First-principles data

tetragonal silver orthosilicate (space group #86) by r²SCAN => calculated band gap E$_g$ 1.0 eV
orthorhombic SnCu$_2$Tl$_2$Te$_4$ (space group #72) by HSE => calculated band gap E$_g$ 0.0 eV
orthorhombic lutetium(III) telluride (space group #70) by G0W0 with spin-orbit coupling => calculated band gap E$_g$ 1.4 eV
orthorhombic InAgSeS (space group #24) by HSE06 with spin-orbit coupling => calculated band gap E$_g$ 1.2 eV
SrMoO4 (space group C2/m) by HSE => calculated band gap E$_g$ 5.8 eV
monoclinic OsSm$_2$LiO$_6$ (space group #14) by HSE (remark: 4f levels left out) => calculated band gap E$_g$ 2.4 eV
MnPt12Sn3 (space group P4/mmm) by r²SCAN => calculated band gap E$_g$ 0.0 eV
monoclinic LaP$_7$ (space group #14) by HSE => calculated band gap E$_g$ 1.4 eV
O3-ScNaO$_2$ (space group #166) by HSE => calculated band gap E$_g$ 5.8 eV
orthorhombic Ag$_2$SrGeTe$_4$ (space group #23) by r²SCAN+rVV10 => calculated band gap E$_g$ 0.0 eV
rhombohedral magnesium silicofluoride (space group #148) by HSE => calculated band gap E$_g$ 10.4 eV
tetragonal Ti$_2$ZrGe (space group #82) by r²SCAN => calculated band gap E$_g$ 0.0 eV
suredaite (SnPbS$_3$) by HSE06+D3 => calculated band gap E$_g$ 1.5 eV [experiment: band gap = 1.05 eV (orthorhombic)]
(C5H6N5)2Cl2·H2O (space group P2/c) by DD-RSH-CAM => calculated band gap E$_g$ 6.2 eV
orthorhombic Pt$_4$Y (space group #74) by r²SCAN => calculated band gap E$_g$ 0.0 eV
cubic silicon dicarbodiimide (space group #224) by HSE => calculated band gap E$_g$ 5.6 eV
monoclinic Nb$_2$TiZnO$_8$ (space group #3) by HSE => calculated band gap E$_g$ 4.2 eV
CuSnF6 (space group P-1) by r²SCAN+U => calculated band gap E$_g$ 1.1 eV
monoclinic V$_4$Li$_2$O$_{11}$ (space group #12) by r²SCAN+D4 => calculated band gap E$_g$ 1.6 eV
trigonal Bi$_2$Sr$_2$Se$_5$ (space group #164) by HSE => calculated band gap E$_g$ 1.1 eV
Th3P2N2 (space group R-3m) by HSE => calculated band gap E$_g$ 1.4 eV
orthorhombic GaYBa$_2$Te$_5$ (space group #36) by HSE => calculated band gap E$_g$ 1.1 eV [experiment: band gap = 1.08 eV (powder, diffuse reflectance)]
rhombohedral In$_3$Sr$_4$ (space group #148) by r²SCAN => calculated band gap E$_g$ 0.0 eV
Na2ZnO2 (space group P21/c) by HSE => calculated band gap E$_g$ 3.1 eV